{"formula": "rhombohedral antimony tritelluride (Sb₂Te₃)", "sg": "R-3m", "case": "pressure: 3 GPa", "expt.": "Sb2Te3 (R-3m) at ambient pressure: highest zone-centre phonon 166.4 cm⁻¹ (Raman)", "xc": "r2SCAN+rVV10", "remark": "without LO-TO splitting", "highest-frequency Γ mode without LO–TO splitting [cm^-1]": 179}
{"formula": "rhombohedral Mg₂SiGeO₆", "sg": "R3", "case": "(0001) biaxial strain, ε = +1%", "xc": "DFT (LDA)", "static ε_r": 10}
{"formula": "monoclinic La₃YO₆", "sg": "Pm", "xc": "BLYP", "volume per atom [A^3/atom]": 17}
{"formula": "cubic rubidium fluoride (RbF)", "sg": "Fm-3m", "case": "under uniaxial strain of -1% in the [110] direction", "expt.": "unstrained RbF (rock salt, Fm-3m): band gap 10.3 eV (mostly low-temperature values)", "xc": "GW (G0W0@PBE)", "calculated minimum direct band gap [eV]": 9.542}
{"formula": "rhombohedral ordered Ge₀.₁₂₅Si₀.₈₇₅", "sg": "R3m", "xc": "GFN1-xTB (tight binding)", "electron effective mass m* [m_0]": 0.34}
{"formula": "cubic Fe₃RhN", "sg": "Pm-3m", "xc": "RPBE", "volume per atom [A^3/atom]": 12}
{"formula": "NaPb", "sg": "P4/mmm", "xc": "RPBE", "calculated VBM–CBM gap [eV]": 0.0}
{"formula": "H2O", "sg": "C2221", "xc": "LAK", "remark": "doubtful: it includes the strain energy of another functional's geometry", "total-energy difference E − E_I41/amd [meV per atom]": 68.58}
{"formula": "Ag5PBr2", "sg": "R-3m", "xc": "DFT-PBEsol", "ΔE_f [eV/atom]": 0.0}
{"formula": "FeB-type YNi", "sg": "Pnma", "expt.": "a = 7.156, b = 4.124, c = 5.515 Å (diffraction, on the paper's own axes)", "xc": "DFT-PBEsol", "unit cell dimension a [Å]": 7.019, "unit-cell edge length b [Å]": 4.083, "c lattice constant [Å]": 5.392, "theoretical density [g/cm³]": 6.345, "mean NN distance [Å]": 2.659, "shortest bond length from Y to its first coordination sphere [Å]": 2.831}
{"formula": "triclinic In₂PO₅", "sg": "P-1", "case": "(001) biaxial strain, ε = -1.5%", "xc": "DFT-PBEsol", "strain-induced change in total energy [meV per atom]": 4.106, "⟨σ_∥⟩ (tension positive) [GPa]": -3.232}
{"formula": "rhombohedral ordered Sc₀.₆In₀.₄N", "sg": "R-3m", "case": "(0001) biaxial strain, ε = -0.8%", "xc": "DFT-PBEsol", "remark": "doubtful: the differences between the cells may be largely numerical noise or rounding", "electron effective mass m* [m_0]": 0.35}
{"formula": "rhombohedral KNbS₃", "sg": "R3m", "case": "under uniaxial strain of -0.75% in the [0001] direction", "xc": "DFT-PBE", "average lateral strain [%]": 0.172}
{"formula": "orthorhombic Ru₂NiAl₃", "sg": "Cmmm", "case": "(001) biaxial strain, ε = +1.5%", "xc": "DFT-PBEsol", "volume per atom [A^3/atom]": 13}
{"formula": "orthorhombic tantalum(V) oxide (Ta₂O₅)", "sg": "Pmmn", "case": "(001) biaxial strain, ε = -1.5%", "xc": "DFT-PBE", "distance from O to its farthest first-shell neighbor [Å]": 2.191, "(001) out-of-plane strain [%]": 1.020}
{"formula": "KRbO8I2", "sg": "R-3m", "xc": "DFT-PBEsol", "remark": "doubtful", "calculated VBM–CBM gap [eV]": 2.4}